Simulation summary

[PBE+D3] 1T-zirconium(IV) sulfide (remark: without LO-TO splitting): highest phonon wavenumber at q = 0 (without LO–TO splitting) = 323 cm⁻¹ [experiment: highest zone-centre phonon 335 cm⁻¹ (Raman at room temperature)]
[r²SCAN+D4] Ba3V2O8 (R-3m): atomic volume = 15.8 A^3/atom [experiment: volume 15.88 Å³/atom (diffraction)]
[MACE-MPA-0 (a learned potential that was trained on PBE), at its own relaxed structure and not DFT's] mercuric sulfate (Pmn2_1, No. 31): E_form = -0.95 eV/atom [experiment: formation enthalpy -165.1 kcal/mol, or -1.193 eV/atom]
[B3LYP] CaSi2B2O8 (Pnma, No. 62): a = 8.140 Å, unit cell dimension b = 7.779 Å, c-axis length = 8.828 Å [experiment: a = 8.047 Å (powder, 298 K, Guinier-Hagg XRD with Si standard, on the paper's own axes)]
[rev-vdW-DF2] orthorhombic iodine (Cmce, No. 64): atomic volume = 40.2 A^3/atom [experiment: volume 41.15 Å³/atom (100 K, diffraction)]
[SCAN] Bi7O5F11 (C2): a = 13.474 Å, unit cell dimension b = 5.531 Å, c-axis length = 9.168 Å, lattice parameter β = 95.82 degrees [experiment: a = 13.524, b = 5.529, c = 9.189 Å (293 K, powder X-ray diffraction, on the paper's own axes)]
[r²SCAN+D4] lithium thiogermanate (Pnma, No. 62): atomic volume = 18.4 A^3/atom [experiment: volume 18.59 Å³/atom (diffraction)]
[r²SCAN] alpha-arsenic tritelluride (C2/m, No. 12): computed band gap = 0.51 eV [experiment: band gap 1.0 eV (298 K)]
[revPBE] zincblende cuprous chloride (F-43m, No. 216): atomic volume = 20.9 A^3/atom [experiment: volume 19.90 Å³/atom (diffraction)]
[AM05] skutterudite iridium triantimonide: a = 9.268 Å [experiment: a = 9.253 Å (skutterudite, 298 K)]
[r²SCAN] cubic perovskite CsCaCl3 (Pm-3m): a = 5.407 Å [experiment: a = 5.396 Å (perovskite)]
[r²SCAN0] YbB6 (Pm-3m): magnetic moment per atom = 0.00 μ_B/atom
[revPBE] iron disilicide (Cmce, No. 64): magnetic moment per atom = 0.00 μ_B/atom
[r²SCAN+D3] CrOCl (Pmmn): site-resolved spin magnetic moment of Cr = 2.44 Bohr magnetons
[vdW-DF3-opt2] Tl4CdI6 (P4/mnc): atomic volume = 36.5 A^3/atom [experiment: volume 37.19 Å³/atom (293 K, diffraction)]
[PBE+D3] C15 LuRh2 (Fd-3m): E_form = -0.73 eV/atom
[r²SCAN+rVV10] rocksalt hafnium mononitride (Fm-3m, No. 225): atomic volume = 11.5 A^3/atom [experiment: volume 11.53 Å³/atom (diffraction)]
[revPBE] Ba4Au3Ge20 (Pm-3n, No. 223): longitudinal sound speed = 3.55 km s⁻¹, shear-wave speed = 1.82 km s⁻¹, T_D = 207 K [experiment: Debye temperature 249 K (type-I clathrate, calorimetric, heat capacity)]
[r²SCAN0] alpha-zinc molybdate: E_form = -1.95 eV/atom [experiment: formation enthalpy -1139.7 kJ/mol]
[an optimally tuned hybrid with spin-orbit coupling] hexagonal InGaO3, geometry: r2SCAN: computed direct gap E_g^dir = 4.21 eV [experiment: InGaO3 (β-Ga2O3 type, C2/m): band gap 3.3 eV (approximate)]
[r²SCAN] sodium sulphite (P-3, No. 147): a = 5.461 Å, c-axis length = 6.068 Å [experiment: a = 5.44, c = 6.13 Å (G3_2)]
[LDA] orthorhombic copper germanate (remark: of the electrons alone, at long wavelengths): refractive index n = 2.77, optical anisotropy Δn = 1.32
[MS2] chalcopyrite copper gallium disulfide (remark: without LO-TO splitting): highest phonon wavenumber at q = 0 (without LO–TO splitting) = 363 cm⁻¹ [experiment: highest zone-centre phonon 372 cm⁻¹ (chalcopyrite, Raman spectroscopy)]
[BEEF-vdW, with its ensemble's spread] SnF4 (I4/mmm): E_form = -2.48 eV/atom [experiment: formation enthalpy -1188 kJ/mol, or -2.463 eV/atom (298.15 K)]